1. Zn4SiIBr3 in No. 215: DFT (PBE) (remark: doubtful: it includes the strain energy of another functional's geometry) formation energy -0.1 eV/atom
2. MgCuClBr3, sheet: DFT (PBEsol) (remark: doubtful) work function 6.4 eV
3. rock salt SnS: DFT (PBEsol) formation energy -0.5 eV/atom [experiment: SnS (Pnma): formation enthalpy -100 kJ/mol (298 K)]
4. L10-ordered FePd, at 1.5 GPa: DFT (r2SCAN) magnetic moment 1.7 μB/atom [experiment: FePd (alloy, Fm-3m) at ambient pressure: saturation moment per atom 1.685 μB (magnetic induction)]
5. B2NP in No. 8, +2.4% uniaxial strain along [001]: PBE+D3 volume 10 Å³/atom
6. InAlP2 in No. 115, +0.5% uniaxial strain along [001]: revPBE+D3(BJ) volume 22 Å³/atom
7. LuLaRu6Si4 in No. 191, at 1.5 GPa: DFT (r2SCAN) change in volume -0.767 %
8. Sc3In2N5 in I4/mmm: SevenNet-0 (machine-learned potential) elastic constant C44 100.5 GPa, Poisson's ratio (Hill average) 0.277, longitudinal speed of sound in a polycrystal 7.384 km/s, transverse speed of sound in a polycrystal 4.104 km/s, elastic Debye temperature 593.0 K
9. B12PbGe in No. 123: DFT (PBE) (remark: doubtful) hole mass (harmonic mean over directions) 0.397 m_e
10. K3Au3Bi2 in P-6m2: PBE+D3(BJ) density of states within about 0.2 eV of the Fermi level 0.320 states/eV per atom
11. LiCuV2O4 in Imma: PBE+U lattice constant a 6.094 Å, lattice constant b 8.498 Å, lattice constant c 6.065 Å
12. CuNbO3 in R-3c: DFT (PBE) volume 11 Å³/atom [experiment: CuNbO3 (C2/m): volume 13.54 Å³/atom (diffraction)]
13. InGaAlP3 in No. 8, -1.5% uniaxial strain along [010]: DFT (PBE) longest distance from P to its first shell of neighbours 2.575 Å, mean transverse strain 0.360 %
14. MgY2O4 in No. 139, at 8 GPa: DFT (r2SCAN) volume 11 Å³/atom
15. SiO2 in No. 40, -1% biaxial strain in the (100) plane: non-SCC DFTB (tight binding) energy relative to the unstrained cell 0.618 meV/atom, mean in-plane stress, positive in tension -0.694 GPa
16. CaAg in No. 63, -0.5% biaxial strain in the (001) plane: MACE-MPA-0 (machine-learned potential) energy relative to the unstrained cell 0.162 meV/atom, mean in-plane stress, positive in tension -0.193 GPa
17. HfSnSSe3 in No. 156, -3% biaxial strain in the (0001) plane: GW (G0W0@PBE) calculated band gap 0.6 eV
18. hexagonal NiSe in P63/mmc: DFT (r2SCAN) (remark: doubtful: it includes the strain energy of another functional's geometry) energy relative to the R3m structure 71.19 meV/atom
19. TaSnC2 in No. 186, at 5 GPa: DFT (r2SCAN) density of states within about 0.2 eV of the Fermi level 0.294 states/eV per atom
20. Na3PAs2I2 in No. 42: PBE+D4 (remark: doubtful: it includes the strain energy of another functional's geometry) formation energy -0.5 eV/atom
21. PbZnSe2, sheet, +3% biaxial strain in its plane: DFT (PBE) energy relative to the unstrained cell 13.97 meV/atom, mean in-plane stress, positive in tension 2.003 N/m
22. AuIn in No. 123, +3% uniaxial strain along [001], other dimensions held: DFT (PBE) mean distance to the nearest neighbour 3.068 Å, shortest distance from In to its first shell of neighbours 3.068 Å, longest distance from In to its first shell of neighbours 3.083 Å
23. BaCa3O4 in C2/m, -1.5% biaxial strain in the (010) plane: rigid-ion Morse (force field) volume 15 Å³/atom
24. TaNb2WC4 in Pmm2: MACE-MPA-0 (machine-learned potential) formation energy -0.2 eV/atom
25. VTaCSi in No. 160: DFT (PBE) density of states within about 0.2 eV of the Fermi level 0.899 states/eV per atom, mean Fermi velocity 3.495 10⁵ m/s
26. Ga2CO in No. 187: DFT (PBEsol) (remark: without LO-TO splitting) highest zone-center phonon 517 cm-1
27. B2NSb in P-6m2, on the lattice of B2NAs: rVV10 mean distance to the nearest neighbour 1.767 Å, mean distance from the Sb site to its 3 nearest neighbours 1.767 Å
28. Sn3Ge2 in R-3m, on the lattice of Pb3Ge2: rVV10 density of states within about 0.2 eV of the Fermi level 0.559 states/eV per atom
29. LuFeCo4Al7 in No. 44: DFT (PBE) volume 14 Å³/atom
30. face-centered cubic Ni: DFT (PBEsol) bulk modulus 229 GPa [experiment: bulk modulus 180 GPa (fcc)]
31. Ag2CdIn in No. 25: SevenNet-l3i5 (machine-learned potential) volume 20 Å³/atom
32. L12 Pd3Fe in Pm-3m, -1.2% biaxial strain in the (001) plane: PET-OMat-S (machine-learned potential) energy relative to the unstrained cell 2.377 meV/atom, mean in-plane stress, positive in tension -2.176 GPa